DFT results

With r²SCAN, we obtain for NbTaNa2O6 [R3] a hole self-trapping energy of 0.60 eV and a depth of the self-trapped hole's level of 1.75 eV.
Calculations on the (131) NiPrH3 surface [Cmcm] with r²SCAN yield a surface energy of 0.91 J/m2.
Calculations on Al8Cu2Ni2Zr [Fmmm] with r²SCAN yield a formation energy of -0.47 eV/atom.
With GGA-PBE, we obtain for the (10-11) surface of YRhPb [P-62m] a surface energy of 1.04 J/m2.
With VASP (PBE), we obtain for the MoC electrode on the HfO2/SiO2 bilayer (2.2 nm/1 nm) with 2 tantalum and 2 titanium atoms at the contact plane and 2 yttrium atom(s) at the cap plane a threshold voltage of 0.0893 V, a log10 of the gate leakage of -6.45 A/cm² and an effective work function of 4.32 eV.
With our DFT code (PBE, five facets), we obtain for CuZn (B2) with Zn richness of 0.32 a share of the leading facets of 54.2 %, a mean work function of 4.26 eV, a spread of the work function of 145 meV and a mean surface stress of 1.14 N/m.
With r²SCAN, we obtain for LaCaS2F [P4/nmm] a density of 4.17 g/cm³, an energy above competing phases of 39 meV/atom and a cohesive energy of 5.58 eV/atom.
Calculations on SnSe containing 10^19.45 Na atoms/cm³, grown at 475 °C and anion richness 1 (0 = anion-poor, 1 = anion-rich) with VASP (PBEsol with hybrid band edges) yield a log10 of the holes per cm³ of 19.47, a log10 of the compensating charge per cm³ of 14.4 and a supersaturation of -0.182 eV.
With vdW-DF3-opt2, we obtain for SnGeO2 [P21] a volume of 18.0 Å³/atom.
With an estimate of the light of Eu²⁺ (r2SCAN+U ΔSCF, scaled to measurement, and a learned potential's force constants for a structure that it relaxed and DFT didn't), we obtain for YKSiS4 [P21] an estimated energy of Eu²⁺'s 5d-4f emission of 2.84 eV.
With r2SCAN+rVV10, we obtain for Rb2TeF6 [Fm-3m] a magnetic moment of 0.00 μB/atom.
With our DFT code (PBEsol), we obtain for Si: the Si(001) surface with 1 O, 1 Si and 1 H added, structure d95415 an energy from the start of -0.28 eV.
In experiments on KHF2 (I4/mcm), the density is 2.37 g/cm³. Calculations on KHF2 [Pnnm] with r2SCAN+rVV10 yield a density of 2.06 g/cm³ and a cohesive energy of 3.69 eV/atom.
With r2SCAN+rVV10, we obtain for the (101) Cu2LiP2 surface [I4/mmm] a work function of 3.69 eV.
Measurements on SmSF (P4/nmm) find a volume of 17.18 Å³/atom (diffraction). Calculations on SmSF [P4/nmm] with r²SCAN yield a volume of 17.2 Å³/atom.
Calculations on the (101) RhLaSb surface [Pnma] with r2SCAN+rVV10 yield a surface energy of 1.06 J/m2.
With r2SCAN+rVV10, we obtain for InPtThGe2 [I4mm] a formation energy of -0.56 eV/atom.
Calculations on the (001) BeNb4As surface [P4/mcc] with r²SCAN yield a surface energy of 2.30 J/m2.
With r²SCAN, we obtain for In2RhEu [Cmcm] a largest atomic moment of 6.73 μB, a magnetisation of 0.88 T, a size of the spin polarisation at Fermi level of 39 % and a lead of parallel spins over the best other order of 6 meV per magnetic atom.
Calculations on CdPbF6 [R-3] with r²SCAN yield a magnetic moment of 0.00 μB/atom.
Calculations on Sr2MnIrGe2 [P-4m2] with r²SCAN yield a formation energy of -0.57 eV/atom.
Calculations on RhGeP [Pmn21] with r²SCAN yield a magnetic moment of 0.00 μB/atom.
With r²SCAN, we obtain for AlMn3C [Pm-3m] a volume of 12.4 Å³/atom.
Calculations on LiNpO4 [P21/c] with r2SCAN+rVV10 yield a volume of 12.8 Å³/atom.